Simulation summary

Q: What does PET-OMat-S (machine-learned potential) give for Al3GaP4 [P-43m] (-1.6% biaxial strain in the (111) plane)?
A: The volume is 20.4 Å³/atom.

Q: What does DFT-LDA give for cubic silver(I) selenide (Ag2Se) [Pn-3m, #224]?
A: The volume is 28.0 Å³/atom.
Experiment gives Ag2Se (P212121) a volume of 19.86 Å³/atom (290 K, diffraction).

Q: What does PET-OMat-S (machine-learned potential) give for monoclinic Hf5 N6 Nb1 [C2/m, #12] (+1.5% biaxial strain in the (001) plane)?
A: The volume is 11.8 Å³/atom.

Q: What does GGA-PBEsol give for CuPtMn2 [F-43m] (remark: not the ground state)?
A: The volume is 13.2 Å³/atom.

Task: estimate the MACE-MPA-0 (machine-learned potential) result for CdMgSn2O6 [R3].
Answer: volume 12.5 Å³/atom

Q: What does MACE-MPA-0 (machine-learned potential) give for rock salt vanadium(II) oxide (-1.5% biaxial strain in the (110) plane)?
A: The volume is 10.8 Å³/atom.
Experimentally, unstrained VO (Fm-3m) has a volume of 8.74 Å³/atom (diffraction).

Task: estimate the PET-OMAD-S (machine-learned potential) result for monoclinic Mg1 O4 Zn3 [Cm, #8] (-4.5% biaxial strain in the (100) plane).
Answer: volume 11.3 Å³/atom

Q: What does r2SCAN+D3(BJ) give for cubic Cd1 Se4 Zn3 [P-43m, #215]?
A: The volume is 23.8 Å³/atom.